r2SCAN run on orthorhombic Li2GeP2 (No. 43) finished: dn_avg/dP = 4.23 10⁻³ per GPa, stress-optical constant C_max = 43.07 per TPa, maximum acousto-optical figure of merit n⁶p²/(ρv³) for longitudinal sound waves = 8.58 10⁻¹⁵ s³/kg, largest Brillouin scattering figure of merit n⁷p²/ρv = 514.1 10⁻⁹ m² s/kg
r2SCAN+rVV10 run on GaN finished: enthalpy of formation = -0.7 eV per atom; vs measured: formation enthalpy = -37.7 kcal/mol (N2 equilibrium pressure)
r2SCAN run on tetragonal CaMgTi2O6 (No. 105) finished: net spin moment = 0.0 Bohr magnetons per atom
isotropic Eliashberg theory in PBEsol run on trigonal Ag3Hg2GaO2 (No. 164) finished: isotropic Eliashberg Tc = 0.0 K
r2SCAN+rVV10 run on brannerite-type MgV2O6 finished: atomic volume = 11 Å3/atom; vs measured: volume = 11.28 Å³/atom (diffraction)
Boltzmann equation in PET-OMat, on a structure that the potential relaxed and DFT didn't run on Ce2N2Se (P-3m1), temperature: 300 finished: relative coherence contribution to the lattice thermal conductivity at 300 K (BTE, machine-learned potential) = 1 %, fractional four-phonon scattering rate Γ4/Γ_tot of heat-carrying phonons at 300 K from the Boltzmann transport equation (BTE) using an ML interatomic potential = 6 %, κ-weighted median phonon MFP (MLIP, BTE, 300 K) = 39.3 nm
r2SCAN run on SrOsB4 (Cmmm) finished: ρ = 8.09 g cm⁻³, energy above the convex hull of competing phases = 208 meV atom⁻¹, E_coh = 6.02 eV per atom, Fermi-level density of states = 0.21 per eV per atom
anisotropic Eliashberg theory in PBEsol run on tetragonal Ti2O3F (No. 123) finished: superconducting critical temperature Tc (anisotropic Migdal–Eliashberg) = 5.0 K